Calculated properties

Formula  Symmetry  Method  Bulk modulus in the Reuss approximation at 300 K computed with a machine-learned force field [GPa]  measured
Mn16O31  Fmm2  a learned potential, Reuss's bound at 300 K, on a structure that the potential relaxed and DFT didn't  211.5  -
monoclinic NbFeO4  C2/m  PET-OMat, Reuss's bound at 300 K (on a structure that the potential relaxed and DFT didn't)  149  -
orthorhombic ReSbO6  Ima2  PET-OMAD, Reuss's bound at 300 K (on a structure that the potential relaxed and DFT didn't)  84  -
trigonal Mg3Na2C6Cl8  P-3m1  a learned potential, Reuss's bound at 300 K, on a structure that the potential relaxed and DFT didn't  25.8  -
hexagonal Mn2Gd2I  P63/mmc  PET-OMat, Reuss's bound at 300 K (on a structure that the potential relaxed and DFT didn't)  45  -
zinc-blende MgSe  F-43m  a learned potential, Reuss's bound at 300 K, on a structure that the potential relaxed and DFT didn't  51.2  MgSe (Fm-3m): bulk modulus 62.8 GPa (powder, energy-dispersive X-ray diffraction under pressure)
LiNi2H3  C2/c  a learned potential, Reuss's bound at 300 K, on a structure that the potential relaxed and DFT didn't  97.3  -
AgGaI4  I-4  a learned potential, Reuss's bound at 300 K, on a structure that the potential relaxed and DFT didn't  10.2  -
dolomite-type SrSnB2O6  -  PET-OMAD, Reuss's bound at 300 K (on a structure that the potential relaxed and DFT didn't)  101  -
rhombohedral Ta6ZrB4C5  R-3m  a learned potential, Reuss's bound at 300 K, on a structure that the potential relaxed and DFT didn't  306.3  -
rhombohedral Co2O3  R-3c  PET-OMAD, Reuss's bound at 300 K (on a structure that the potential relaxed and DFT didn't)  261  -